First-principles data

According to DFT-HSE06, a neutral native cesium interstitial (Cs(i)) in rhombohedral Cs3PS3 [No. 160] (supercell size: 56 atoms, reference: pure elements) has a defect formation energy of 2.06 eV. According to PBEsol+SOC, the (100) surface of FeHgO [C2/m] (4.3 Å film) has a D(E) averaged from about 0.2 eV below to about 0.2 eV above EF of 0.646 states/eV per atom, a largest on-site spin moment of 2.622 μ_B and a magnitude of the largest atomic orbital magnetic moment of 0.033 μ_B. According to DFT-HSE06, orthorhombic LiNaCs2TeSe [No. 24] (remark: doubtful: it includes the strain energy of another functional's geometry) has a mixing energy relative to Cs2NaLiTe2 and Cs2NaLiSe2 in the P-4m2 structure of 10.24 meV atom⁻¹. According to DFT-HSE06, a titanium-on-scandium substitution (TiSc) (site 1 of 3) in rhombohedral Sc2S3 [No. 148] (site fraction 1/12) has a ΔE_sub of 1.59 eV. At the DFT (LDA) level, a neutral lead vacancy (VPb) in antiperovskite PbLa3C (40-atom simulation cell) shows a D(E) averaged from about 0.4 eV below to about 0.4 eV above EF of 0.664 states/eV per atom. According to HISS, a cadmium-on-copper substitution (CdCu) in rhombohedral CuAg3F8 [No. 166] (site fraction 1/4) has a computed largest spacing between adjacent energy levels near the Fermi level of 0.855 eV, a M_tot per cell of 9 μ_B and a largest on-site spin moment of 0.817 μ_B. According to DFT-PBEsol, a neutral Sc vacancy in Sc6InN7 [R-3] (28-atom cell, from the pure elements) (remark: doubtful) has a defect formation energy of 9.46 eV. According to rVV10, monoclinic Fe2NbTe3 [No. 11] (remark: without LO-TO splitting) has a maximum zone-center phonon frequency (no LO-TO splitting) of 256 1/cm. According to DFT-r2SCAN, hexagonal Ca9Te2SeC9 [No. 189] has a directional harmonic mean hole mass ⟨1/mh*⟩⁻¹ of 0.493 m0, a median energy of optical excitations of 5.240 eV and a mixing energy relative to Ca3SeC3 and Ca3TeC3 in the P-6m2 structure of 2.635 meV atom⁻¹. According to DFT-HSE06, CrWB8 [Pmmm] has a volume per atom of 7.9 Å³/atom. According to r2SCAN+D3(BJ), a neutral selenium vacancy (VSe) (site 1 of 5) in trigonal ordered Hf0.6Ti0.4Se2 [No. 164] (45-atom simulation cell) has an average outward displacement of the defect's nearest neighbors of 0.289 angstrom and a maximum host-atom displacement of 0.308 angstrom. According to DFT-HSE06, orthorhombic MoTa2Zr2C5 [No. 44] has a computed Eg of 0.00 eV. According to DFT-r2SCAN, a neutral tantalum vacancy (VTa) in tetragonal RhRu2Ta [No. 123] (32-atom simulation cell) has an average outward displacement of the defect's nearest neighbors of -0.057 angstrom and a maximum host-atom displacement of 0.080 angstrom. According to HSE12, trigonal Ru3Nb2Ti (11-20) [No. 164] (8.8 Å slab) has a WF of 4.65 eV. According to r2SCAN+SOC, the (11-20) surface of AlNbCN [P3m1] (9.7 Å film) (remark: doubtful: it includes the strain energy of another functional's geometry) has a γ_surf of 1.57 J m-2. According to PET-OMAD-S (machine-learned potential), alpha-WO3 [No. 129] has a volume per atom of 13.9 Å³/atom. As measured, it has a volume of 13.83 Å³/atom (diffraction). At the BEEF-vdW level, Hf substituting for Ca in SrCaAg3 [Cmcm] (1 in 6) (remark: doubtful: it includes the strain energy of another functional's geometry) shows a ΔE_sub of 1.84 eV. At the DFT-r2SCAN level, a lithium-on-gold substitution (LiAu) (next to 4 Ni and 8 Zn) in tetragonal Zn3Au2Ni3 [No. 115] (25% Li substitution) shows a lattice parameter a of 3.716 angstrom, a cell parameter along the c axis of 7.505 angstrom, a ⟨dNN⟩ (dopant site, 12-fold coordination) of 2.633 angstrom and a change in average atomic volume of -2.285 %. At the DFT-HSE06 level, a neutral native indium interstitial (In(i)) in trigonal In3La9O2 [No. 164] (28-atom simulation cell) shows a D(E) averaged from about 0.4 eV below to about 0.4 eV above EF of 0.661 states/eV per atom. According to DFT-HSE06, tetragonal CuIr8 (1 0 0) [No. 139] (4.0 Å slab) has a computed Eg of 0.00 eV. According to DFT-PBEsol, monoclinic Al2Cu4Sr3 (1 1 0) [No. 12] (16.0 Å slab) has a γ_surf of 1.01 J m-2. At the optB88-vdW level, orthorhombic Pt2LaGe (1 0 0) [No. 62] (11.4 Å slab) shows a WF of 4.75 eV. At the HISS level, the (10-11) surface of Ni4Zn [R-3m] (4.3 Å film) shows a computed Eg of 0.00 eV. According to DFT-PBEsol, a bismuth-on-selenium substitution (BiSe) in rhombohedral InAgSe2 [No. 166] (12.5% Bi substitution) has a lattice parameter a of 3.970 angstrom, a cell parameter along the c axis of 19.70 angstrom, a ⟨dNN⟩ (dopant site, 6-fold coordination) of 2.932 angstrom and a change in average atomic volume of 3.420 %. At the HLE17 level, orthorhombic Al4GaPAs4 (1 0 0) [No. 44] (8.0 Å slab) shows an ionization potential of 6.71 eV. At the DFT-r2SCAN level, V substituting for Al in B2 NiAl [Pm-3m] (1 in 16) shows a D(E) averaged from about 0.4 eV below to about 0.4 eV above EF of 0.482 states/eV per atom, a spin polarisation near the Fermi level of -1.96 %, a M_tot per cell of 1.914 μ_B and a largest on-site spin moment of 1.074 μ_B. At the DFT-r2SCAN level, tetragonal Rh4IrNb5 (1 0 1) [No. 123] (8.4 Å slab) shows a mean distance to the closest neighbouring atom of 2.672 angstrom, an extent of the slab's atomic coordinates along the surface normal of 7.694 angstrom and a minimum atomic pair distance r_min of 2.584 angstrom. At the optB88-vdW level, B substituting for C (next to 2 Nb and 4 Zr) in Zr3NbC4 [Cmmm] (12.5% B) shows a D(E) averaged from about 0.4 eV below to about 0.4 eV above EF of 0.214 states/eV per atom. According to DFT-PBEsol, tetragonal NiCoRu [No. 107] (remark: doubtful) has a net magnetic moment μ of 0.35 μB per atom. At the DFT (LDA) level, orthorhombic IrRuMo4W2 [No. 47] shows a volume per atom of 14.9 Å³/atom. According to DFT-r2SCAN, rhombohedral NiCu3RhTa [No. 160] has a bulk modulus B0 of 226 GPa. At the DFT-HSE06 level, the (100) surface of Hf2WTiO8 [Imm2] (10.0 Å film) shows a largest on-site spin moment of 0.927 μ_B.